First-principles data

Ba2CuO2Cl in R-3m; PBE+D3; theoretical widest band gap in the vicinity of the Fermi level 2.343 eV; theoretical electronic gap between occupied and empty levels 2.343 eV
manganese phosphorus triselenide in C2/m; DFT-LDA (remark: not the ground state); near-Fermi-level density of states (DOS, window half-width ≈ 0.2 eV) 0.293 states/eV per atom; spin polarization near the Fermi level 27.17 %; maximum spin magnetic moment on a single atom 4.415 Bohr magnetons [lab value: MnPSe3 (R-3): ordered moment = 4.67 μB (for Mn, give or take 0.15, at 15 K, by neutron total scattering, on a powder)]
KAlMo2O8 in P-3m1, (10-10) surface, 4.9 Å film; r2SCAN meta-GGA; E_surf 2.25 J/m2
MgCdZn2O4 in Pm, neutral missing Mg atom, 32-atom simulation cell; DFT (PBEsol) (remark: doubtful: the moment doesn't fit the electron count, so bands are partly filled on this k-mesh); cell spin magnetic moment 1.886 Bohr magnetons; maximum spin magnetic moment on a single atom 0.192 Bohr magnetons
Janus SnSSe in P3m1, freestanding sheet, 2-layer; PBE+D3; directionally averaged hole effective mass (harmonic mean) 0.399 m0
TaWMo2Se8 in Pmm2; GFN1-xTB (tight binding); near-Fermi-level density of states (DOS, window half-width ≈ 0.4 eV) 0.309 states/eV per atom
GaAl4Sb5 in Imm2, (100) surface, 4.3 Å film; DFT (PBEsol); E_surf 0.53 J/m2
tantalum nitride in P63/mmc, C dopant on a N site, 1/18 substitution; SevenNet-l3i5 (machine-learned potential); substitution energy E_sub 1.01 eV
SrSnMoO6 in P312, neutral O vacancy, 27-atom cell, from the pure elements; DFT (PBEsol); energy of formation 3.78 eV
(100) IrCoSi2 surface in P21, 13.7 Å thick; DFT (PBEsol); theoretical band-gap energy 0.00 eV
(110) zincblende aluminum antimonide surface, 19.8 Å thick; HSE06 hybrid DFT; EA 3.93 eV [lab value: electron affinity = 3.65 eV (single crystal, (110) face, photoelectric threshold minus gap)]
(11-20) ordered In0.2Ga0.8Sb surface in R3m, 4.4 Å thick; DFT (PBE); EA 3.84 eV
(001) TiWAl surface in Fmm2, 7.0 Å thick; DFT (PBEsol); near-Fermi-level density of states (DOS, window half-width ≈ 0.2 eV) 1.396 states/eV per atom
(11-20) ordered Ga0.8Al0.2P surface in R3m, 7.6 Å thick; DFT-LDA; E_surf 1.01 J/m2
Sr2AlIn3S8 in Pm; DFT (PBE); ΔEf -1.14 eV atom⁻¹
(001) TiIrSi2 surface in P21/m, 18.1 Å thick; WC; vacuum work function 4.91 eV